First-principles data

SnGe [P6$_{3}$/mmc, #194], pressure: 4.5 GPa / GFN1-xTB (tight binding) / H − H$_{ZB}$: -336.9 meV atom⁻¹
CaCdMo2O8 [I-4], +0.5% biaxial strain in the (100) plane / GGA-PBEsol / average volume per atom: 12.5 Å3/atom
MnPtPd$_{2}$Co$_{4}$ [Pmmm, #47] / MACE-MPA-0 (machine-learned potential) / Hill shear modulus: 85.79 GPa / aggregate Young's modulus Y (VRH): 220.9 GPa
La2ScAlO6 [I4/m], -1% uniaxial strain along [100] / GGA-PBEsol / harmonic mean of the directional hole effective masses: 0.946 m0 / strain energy per atom: 0.990 meV atom⁻¹ / uniaxial stress (tension positive): -2.488 GPa
SnGeSe2 [Cm] / HSE06@PBE / calculated direct band gap: 0.279 eV
AlB$_{3}$N$_{3}$As [P3m1, #156] / PBE+D3(BJ) / average volume per atom: 11.0 Å3/atom
Cu$_{3}$VSe$_{4}$ [P$\bar{4}$3m, #215] / GGA-PBEsol / average volume per atom: 21.1 Å3/atom
GeSi$_{2}$ [P3m1, #156], -2.4% (11$\bar{2}$0) biaxial strain / GGA-PBEsol / strain perpendicular to the (11$\bar{2}$0) plane: 1.403 %
CrWFe$_{2}$Ga$_{4}$Ge$_{4}$ [I$\bar{4}$2m, #121] / LDA / density of states within about 0.4 eV of the Fermi energy: 0.634 states/eV per atom / spin polarization near E$_{F}$: -20.19 % / largest single-site spin moment (m$_{max}$): 1.645 μB
GaB$_{5}$N$_{3}$P$_{3}$ [P$\bar{6}$m2, #187] / HSE06@PBE / calculated direct band gap: 0.973 eV
SiZr$_{3}$O$_{8}$ [Pmm2, #25] / LDA / average volume per atom: 10.4 Å3/atom
SrCa$_{6}$Cd [P4/mmm, #123] / GGA-PBEsol / ΔE$_{f}$: -0.04 eV/atom
CaCdCo$_{4}$O$_{8}$ [F$\bar{4}$3m, #216] / MACE-MPA-0 (machine-learned potential) / average volume per atom: 11.2 Å3/atom
rocksalt GdN / SevenNet-l3i5 (machine-learned potential) (remark: without LO-TO splitting) / ω$_{max}$(Γ): 203 cm⁻¹
LaScO$_{3}$ [P3m1, #156] / r2SCAN+rVV10 / harmonic mean of the directional hole effective masses: 1.991 m0
FeCoPtNi [Pmmm], -1.6% biaxial strain in the (010) plane / PET-OMat-S (machine-learned potential) / strain energy per atom: 4.779 meV atom⁻¹ / mean in-plane stress σ$_{∥}$ (positive = tensile): -3.949 GPa
Ti$_{6}$SeS$_{5}$ [P$\bar{6}$m2, #187] / PET-OMat-S (machine-learned potential) / average volume per atom: 15.2 Å3/atom
ferrite (Fe) / LDA / average volume per atom: 10.5 Å3/atom; vs expt.: volume = 11.78 Å³/atom (298 K, diffraction)
Fe$_{2}$PtMn [I4/mmm, #139] / GGA-PBEsol (remark: not the ground state) / density of states within about 0.2 eV of the Fermi energy: 0.885 states/eV per atom / avg. Fermi velocity v$_{F}$: 3.458 10⁵ m/s / spin polarization near E$_{F}$: -4.55 % / largest single-site spin moment (m$_{max}$): 3.091 μB
Ge$_{5}$Si [P$\bar{6}$2m, #189] / GGA-PBE / lowest optical-branch frequency at the BZ center (negative for an imaginary mode): 56.68 cm⁻¹
HfZrTi$_{2}$S$_{8}$ [C2/m, #12] / r²SCAN / average volume per atom: 21.6 Å3/atom
MgZn$_{3}$S$_{3}$Se [P3m1, #156] / GGA-PBEsol / lowest optical-branch frequency at the BZ center (negative for an imaginary mode): 42.61 cm⁻¹
Zn$_{5}$S$_{4}$Se [R3m, #160], pressure: 6 GPa / PET-OMat-S (machine-learned potential) / average volume per atom: 19.3 Å3/atom
Sb$_{2}$Te$_{3}$ [R$\bar{3}$m, #166], -0.5% (0001) biaxial strain / PET-MAD-S 1.6+D3(BJ) (machine-learned potential) / lowest optical-branch frequency at the BZ center (negative for an imaginary mode): 53.12 cm⁻¹